DFT results

ThCr2Si2-type YIr$_{2}$Si$_{2}$ by PBEsol → ρλ figure of merit for c-axis transport 11.24 10⁻¹⁶ Ω m²
WC-type NbN, +2% uniaxial strain along [1-100] by PBEsol (remark: without LO-TO splitting) → highest-frequency Γ mode without LO–TO splitting 539 cm⁻¹
InGaAl2P4 (Cm) by LDA → direction-averaged hole mass m$_{h}$ (harmonic mean) 0.265 mₑ
monoclinic YGaAl$_{6}$N$_{8}$ (Pm) by PBEsol → D$_{calc}$ 3.939 g cm⁻³, mean distance to the closest neighbouring atom 1.911 angstrom, a-axis length 5.548 angstrom, lattice parameter b 3.192 angstrom, c-axis length 10.29 angstrom, β angle of the conventional unit cell 90.16 °
orthorhombic FeCoB$_{2}$ (Pmn2$_{1}$), +3% biaxial strain in the (001) plane by r²SCAN+rVV10 → mean density of states in a window of roughly ±0.2 eV centred on E$_{F}$ 0.438 states/eV per atom, spin polarization ratio near the Fermi energy -49.57 %, maximum atom-resolved spin moment 1.835 μB
trigonal MgZn$_{5}$S$_{4}$Te$_{2}$ (P3m1), +1.5% biaxial strain in the (0001) plane by HSE06@PBE → calculated bandgap 1.1 eV
tetragonal Li$_{4}$CaN$_{2}$ (I4$_{1}$/amd), +2.4% biaxial strain in the (001) plane, other dimensions held by PBEsol → E$_{strained}$ − E$_{unstrained}$ 6.085 meV/atom, mean in-plane normal stress in the tension-positive convention 3.443 GPa
monoclinic Hf$_{3}$Si$_{3}$N$_{8}$ (C2) by GLLB-SC (remark: doubtful) → direction-averaged hole mass m$_{h}$ (harmonic mean) 3.092 mₑ
2H-LiNbS$_{2}$ by PBE (remark: without LO-TO splitting) → highest-frequency Γ mode without LO–TO splitting 444 cm⁻¹
BaCaTi2O6 (P4/mmm) by rigid-ion Morse (force field) → mean atomic volume 12 A^3/atom
orthorhombic TiGeO$_{4}$ (Cmmm), +1.6% biaxial strain in the (001) plane by PBE (remark: doubtful) → wavenumber of the lowest-lying optical phonon at the Brillouin zone centre (negative if imaginary) -36.20 cm⁻¹, mean clamped-ion dielectric constant 6.041, direction-averaged n(0) 2.458
trigonal ZnPbSeTe (P3m1) by MACE-MPA-0 (machine-learned potential) → mean atomic volume 34 A^3/atom
rhombohedral InGaZnO$_{4}$ (R3m), +2.4% biaxial strain in the (0001) plane, other dimensions held by PBE → E$_{strained}$ − E$_{unstrained}$ 14.38 meV/atom, mean in-plane normal stress in the tension-positive convention 7.451 GPa
trigonal FeS3SeW (#156) by rev-vdW-DF2 → mean density of states in a window of roughly ±0.2 eV centred on E$_{F}$ 0.518 states/eV per atom, spin polarization ratio near the Fermi energy -45.44 %, maximum atom-resolved spin moment 1.531 μB
cubic Cd$_{3}$ZnTe$_{4}$ (P-43m) by Stillinger-Weber (force field) → bulk modulus B 45 GPa
wurtzite SiGe (P6$_{3}$mc) by revPBE → Hill shear modulus 54.30 GPa, E$_{Hill}$ 129.9 GPa, elastic modulus C$_{11}$ 152.1 GPa, elastic modulus C$_{12}$ 37.09 GPa, elastic modulus C$_{13}$ 22.86 GPa
β-GeTe by HSE06@PBE (remark: doubtful: the step to a band edge, which was taken from another method's bands, may not hold here) → calculated bandgap 0.4 eV; vs measured: GeTe (distorted rock salt, R3m): band gap = 0.6 eV
WMoN2 (P-6m2), P-6m2 order with 25% unlike pairs by r2SCAN → mean atomic volume 10 A^3/atom
GaN, +2.4% biaxial strain in the (11-20) plane by PBE0@PBE → calculated bandgap 3.1 eV; vs measured: unstrained GaN (2H, P63mc): band gap = 3.4 eV
Ti2PdAu (Pmm2), +0.75% uniaxial strain along [001] by EAM (force field) → mean atomic volume 17 A^3/atom
enargite Cu$_{3}$AsS$_{4}$, +1% biaxial strain in the (001) plane by PBE → mean atomic volume 19 A^3/atom; vs measured: unstrained Cu3AsS4 (Pmn21): volume = 18.46 Å³/atom (diffraction)
rhombohedral LaSc$_{2}$LuO$_{6}$ (R3) by HSE06 → calculated bandgap 6.1 eV
Y2Sc2AlInSb6 (P2/m) by LAK (remark: doubtful: it includes the strain energy of another functional's geometry) → formation energy per atom -0.5 eV per atom
monoclinic Nb$_{2}$V$_{2}$CN$_{3}$ (Cm), -3% uniaxial strain along [001] by PBEsol → mean density of states in a window of roughly ±0.2 eV centred on E$_{F}$ 0.456 states/eV per atom